Within LDA, LaAl<sub>3</sub> (lanthanum trialuminide) (space group R-3m) (remark: doubtful: it includes the strain energy of another functional's geometry) is found to have an energy relative to the P63/mmc structure of 57.61 meV/atom. Within PBEsol+U, Lu<sub>2</sub>MgO<sub>6</sub>Rh (space group R-3) is found to have a density of states within about 0.2 eV of the Fermi level of 0.547 states/eV per atom, a spin polarisation near the Fermi level of -49.12 % and a largest spin moment on one atom of 0.490 μB. Au<sub>4</sub>Ba<sub>2</sub>InMgZn<sub>4</sub> (space group C2/m) was studied in PET-OMat-S (machine-learned potential) (remark: without LO-TO splitting), where its highest zone-center phonon equals 198 cm⁻¹. Within HSE06, Pt<sub>3</sub>S<sub>2</sub>Se<sub>6</sub> (space group P1) is found to have a calculated band gap of 0.00 eV. KIrTe2 (space group P-3m1) was studied in r2SCAN+D3(BJ)-ATM, where its calculated band gap equals 1.14 eV. Within rVV10, Se<sub>6</sub>Sn<sub>2</sub>Ti (space group R-3) is found to have a bulk modulus of 38 GPa. AgNiTi<sub>2</sub> (space group P4/mmm) (on the lattice of Sc2NiAg) was studied in r²SCAN, where its calculated band gap equals 0.00 eV. Ag2HgZrS2TeSe (space group P1) was studied in PBEsol, where its formation energy equals -0.46 eV per atom. TiTe2 (space group P63/mmc) was studied in HSE12, where its calculated band gap equals 0.00 eV. As measured, TiTe2 (P-3m1) has a band gap of 0 eV (metallic, no gap). CaCs<sub>2</sub>F<sub>2</sub>H<sub>2</sub> (space group I4/mmm) (at 4 GPa) was studied in r²SCAN, where its change in volume equals -11.43 %. Within MACE-MPA-0 (machine-learned potential), KCsS (space group P63/mmc) is found to have an elastic constant C11 of 20.72 GPa, an elastic constant C12 of 34.76 GPa, an elastic constant C13 of 7.53 GPa, an elastic constant C33 of 29.31 GPa and an elastic constant C44 of 8.96 GPa. Within PBEsol, AlNiPtZn (space group I-4m2) is found to have a phonon-limited resistivity at 300 K of 5.1 μΩ cm.